DFT results

crystal & space group & case & functional & remark & result & experiment \\
\hline
orthorhombic Co₂MgO₄ & Pmmn, orthorhombic & -2.4% biaxial strain in the (100) plane & PET-OMAD-S (machine-learned potential) & - & volume 9.1 A^3/atom & - \\
CrVSe4 & Imma & at 0.5 GPa & PBE & - & unit-cell parameter a 6.855 Å; unit cell dimension b 7.303 Å; cell length c 9.960 Å; ρ 5.579 g/cm3; average nearest-neighbor distance 2.497 Å; min. Se–1NN distance 2.493 Å & - \\
tetragonal CNV₂ & P4/mmm, tetragonal & -2.4% biaxial strain in the (110) plane, other dimensions held & PBE & - & D(E) averaged from about 0.2 eV below to about 0.2 eV above EF 0.624 states/eV per atom; avg. Fermi velocity vF 4.741 10⁵ m/s; strain energy per atom 27.30 meV/atom; ⟨σ∥⟩ (tension positive) -21.96 GPa & - \\
trigonal CMoN₃TaTi₂ & P3m1, trigonal & - & HSE03 & - & magnetic moment 0.21 μ_B/atom & - \\
tetragonal Cu₂Zn & I4/mmm, tetragonal & +1% biaxial strain in the (001) plane & PET-MAD-S 1.6 (machine-learned potential) & without LO-TO splitting & highest Γ-point phonon frequency 201 cm⁻¹ & - \\
HfO₂ & - & nanosheet, -1.2% biaxial strain in its plane & WC & - & electron affinity 3.53 eV & - \\
orthorhombic MnTe₂Zn & Pmmm, orthorhombic & on the lattice of CdMnTe2 & PBE & - & theoretical energy band gap 0.00 eV & unstrained MnTe2Zn (alloy, F-43m): optical gap = 2.0 eV (UV-vis-NIR absorption edge) \\
trigonal ordered In₀.₅Al₀.₅N & P3m1, trigonal & - & PET-OMat-S (machine-learned potential) & - & formation energy -0.59 eV/atom & - \\
monoclinic O₈ScTa₂Y & P2, monoclinic & +1.5% biaxial strain in the (010) plane, other dimensions held & r²SCAN & - & average nearest-neighbor distance 1.983 Å; min. O–1NN distance 1.899 Å; distance from O to its farthest first-shell neighbor 2.359 Å & - \\
rhombohedral CdPbSe₂ & R3m, rhombohedral & - & LDA & - & formation energy -0.41 eV/atom & - \\
tetragonal Ag₃Co₃Sb₂ & P4mm, tetragonal & - & PBEsol & - & unit-cell parameter a 3.957 Å; cell length c 7.975 Å; ρ 9.893 g/cm3; average nearest-neighbor distance 2.630 Å & - \\
WO3 & Pm-3m & -3% uniaxial strain along [111] & PBE0@PBE & - & theoretical lowest direct bandgap 3.660 eV & unstrained WO3 (P21/c): smallest direct gap = 3.5 eV (direct optical gap, photoelectrochemical) \\
tetragonal SSiZr & P4/nmm, tetragonal & -0.8% biaxial strain in the (110) plane & r²SCAN & - & strain energy per atom 2.077 meV/atom; ⟨σ∥⟩ (tension positive) -2.500 GPa & - \\
orthorhombic BN & Fmm2, orthorhombic & +1.5% biaxial strain in the (010) plane & rev-vdW-DF2 & - & theoretical lowest direct bandgap 4.386 eV & BN (hexagonal (h-BN), P63/mmc): smallest direct gap = 6.4 eV (film, 300 K, photocurrent spectroscopy) \\
orthorhombic AlNbO₄ & Imm2, orthorhombic & +3% biaxial strain in the (001) plane, other dimensions held & PBE & - & strain energy per atom 24.23 meV/atom; ⟨σ∥⟩ (tension positive) 7.249 GPa & - \\
orthorhombic C₆MoTa₅ & Cmmm, orthorhombic & - & PBE & - & D(E) averaged from about 0.4 eV below to about 0.4 eV above EF 0.369 states/eV per atom & - \\